- CuIrWTi (P4mm): WC density of states within about 0.2 eV of the Fermi energy 0.727 states/eV per atom, average vF 2.509 10⁵ m/s
- ScAuGe (P63mc), -1% biaxial strain in the (0001) plane: DFT (LDA) (remark: doubtful) density of states within about 0.2 eV of the Fermi energy 0.183 states/eV per atom
- TiTaC2 (P4/mmm): DFT-PBE density of states within about 0.2 eV of the Fermi energy 0.297 states/eV per atom, average vF 6.811 10⁵ m/s
- PbSiGe2 (P-4m2): rSCAN density of states within about 0.2 eV of the Fermi energy 0.061 states/eV per atom
- Pt2Si3 (P-3m1): PW91 density of states within about 0.2 eV of the Fermi energy 0.451 states/eV per atom
- alpha-Sc: DFT-PBE density of states within about 0.2 eV of the Fermi energy 2.012 states/eV per atom, average vF 2.290 10⁵ m/s
- β-AlLi: DFT-r2SCAN density of states within about 0.2 eV of the Fermi energy 0.135 states/eV per atom, directionally averaged bare plasma frequency 2.575 eV, orientationally averaged ρλ figure of merit 41.03 10⁻¹⁶ Ω m²
- delta-TiH2 (Fm-3m), 4.5 GPa: DFT-PBE density of states within about 0.2 eV of the Fermi energy 0.567 states/eV per atom, average vF 1.932 10⁵ m/s
- Rh2LaSi2 (I4/mmm), lattice fixed to that of LaCu2Si2: DFT-PBEsol density of states within about 0.2 eV of the Fermi energy 0.568 states/eV per atom, directionally averaged bare plasma frequency 4.069 eV, basal-plane Drude plasma energy ħω_p 3.698 eV, Drude plasma frequency for light polarized along c 4.724 eV, orientationally averaged ρλ figure of merit 13.65 10⁻¹⁶ Ω m², ρλ figure of merit for basal-plane transport 14.69 10⁻¹⁶ Ω m²
- B19 PtTi: r²SCAN+SOC density of states within about 0.2 eV of the Fermi energy 0.816 states/eV per atom, average vF 3.658 10⁵ m/s, directionally averaged bare plasma frequency 4.682 eV, orientationally averaged ρλ figure of merit 9.633 10⁻¹⁶ Ω m²
- BaSi (Cmcm): DFT-PBE density of states within about 0.2 eV of the Fermi energy 0.328 states/eV per atom, average vF 3.263 10⁵ m/s
- nickeline (NiAs), 4 GPa: DFT-r2SCAN density of states within about 0.2 eV of the Fermi energy 0.455 states/eV per atom, average vF 6.675 10⁵ m/s
- rock-salt ZrN (Fm-3m), at 2.5 GPa: DFT-r2SCAN density of states within about 0.2 eV of the Fermi energy 0.320 states/eV per atom, average vF 10.56 10⁵ m/s, directionally averaged bare plasma frequency 8.974 eV, orientationally averaged ρλ figure of merit 6.637 10⁻¹⁶ Ω m²; vs measured: ZrN (Fm-3m): plasma energy 7.66 eV (film, 295 K, Drude-Lorentz fit to published optical spectra)
- V (Im-3m), (110)-plane biaxial strain: +1.5%, cell clamped out of plane: DFT-PBEsol density of states within about 0.2 eV of the Fermi energy 1.760 states/eV per atom, average vF 3.960 10⁵ m/s, directionally averaged bare plasma frequency 8.161 eV, orientationally averaged ρλ figure of merit 3.479 10⁻¹⁶ Ω m², E_strain 7.470 meV atom⁻¹, avg. in-plane stress (+ = tension) 5.904 GPa; vs measured: unstrained V (Im-3m): plasma energy 5.29 eV (from infrared Drude fit, optical)
- AlB2-type TiB2 (P6/mmm): DFT-PBEsol density of states within about 0.2 eV of the Fermi energy 0.126 states/eV per atom
- tetragonal YC2 (I4/mmm): DFT-PBE density of states within about 0.2 eV of the Fermi energy 0.256 states/eV per atom, average vF 9.427 10⁵ m/s
- C15 Ir2Ca, lattice fixed to that of YIr2: DFT-PBEsol density of states within about 0.2 eV of the Fermi energy 0.953 states/eV per atom, directionally averaged bare plasma frequency 3.595 eV, orientationally averaged ρλ figure of merit 11.86 10⁻¹⁶ Ω m²
- SrSi (Cmcm): DFT (LDA) density of states within about 0.2 eV of the Fermi energy 0.390 states/eV per atom, average vF 3.813 10⁵ m/s
- B2 RuZr (Pm-3m), (001) biaxial strain, ε = -1.5%: DFT-r2SCAN density of states within about 0.2 eV of the Fermi energy 0.262 states/eV per atom, directionally averaged bare plasma frequency 4.902 eV, basal-plane Drude plasma energy ħω_p 4.966 eV, Drude plasma frequency for light polarized along c 4.771 eV, orientationally averaged ρλ figure of merit 17.02 10⁻¹⁶ Ω m², ρλ figure of merit for basal-plane transport 16.73 10⁻¹⁶ Ω m²
- Ga2NP (R3m): DFT-PBE density of states within about 0.2 eV of the Fermi energy 0.084 states/eV per atom
- AlBaGe (P-6m2): PBE+D3(BJ) density of states within about 0.2 eV of the Fermi energy 0.493 states/eV per atom, average vF 4.891 10⁵ m/s, polycrystalline shear modulus in the Voigt-Reuss-Hill approximation 36.20 GPa, Young's modulus (Voigt–Reuss–Hill average) 85.92 GPa, elastic stiffness constant C11 105.2 GPa, elastic stiffness constant C12 27.11 GPa
- NiSe (P63/mmc), lattice fixed to that of NiS: DFT-PBEsol density of states within about 0.2 eV of the Fermi energy 0.519 states/eV per atom, average vF 4.604 10⁵ m/s, highest spin magnetic moment among all atomic sites 0.000 μ_B
- Nb2TaTiC4 (P4/mmm): DFT-PBEsol density of states within about 0.2 eV of the Fermi energy 0.320 states/eV per atom
- Ni2AgSi (Fm-3m): DFT-r2SCAN density of states within about 0.2 eV of the Fermi energy 0.511 states/eV per atom, average vF 6.486 10⁵ m/s
- NbSiC2 (P-4m2): DFT (LDA) density of states within about 0.2 eV of the Fermi energy 0.662 states/eV per atom, average vF 3.353 10⁵ m/s
- WAs (I41md), lattice fixed to that of NbAs: DFT (LDA) density of states within about 0.2 eV of the Fermi energy 0.684 states/eV per atom, average vF 3.884 10⁵ m/s
- rhombohedral Sb (R-3m), (0001) biaxial strain, ε = +2%: DFT-PBEsol (remark: doubtful: the k-mesh, or the interpolation on it, may be too coarse) density of states within about 0.2 eV of the Fermi energy 0.070 states/eV per atom
- Ba (Im-3m), 4.5 GPa: PBEsol+SOC density of states within about 0.2 eV of the Fermi energy 1.225 states/eV per atom, average vF 4.302 10⁵ m/s
- fcc Ir (Fm-3m), +4.5% shear strain between [001] and [110]: DFT-PBE density of states within about 0.2 eV of the Fermi energy 0.973 states/eV per atom, average vF 7.438 10⁵ m/s, directionally averaged bare plasma frequency 10.39 eV, orientationally averaged ρλ figure of merit 3.730 10⁻¹⁶ Ω m², E_strain 23.96 meV atom⁻¹, shearing stress 11.77 GPa; vs measured: Ir (Fm-3m): product of resistivity and mean free path 3.8 10⁻¹⁶ Ω m² (film, 295 K, by Fuchs' model, Fuchs-Sondheimer fit of resistivity against thickness)
- rock-salt YS: WC density of states within about 0.2 eV of the Fermi energy 0.444 states/eV per atom, average vF 8.933 10⁵ m/s, directionally averaged bare plasma frequency 6.969 eV, orientationally averaged ρλ figure of merit 9.697 10⁻¹⁶ Ω m²
- face-centered cubic Al: DFT-r2SCAN density of states within about 0.2 eV of the Fermi energy 0.358 states/eV per atom, average vF 14.84 10⁵ m/s
- AlB2-type YB2: DFT-PBE density of states within about 0.2 eV of the Fermi energy 0.321 states/eV per atom, average vF 6.042 10⁵ m/s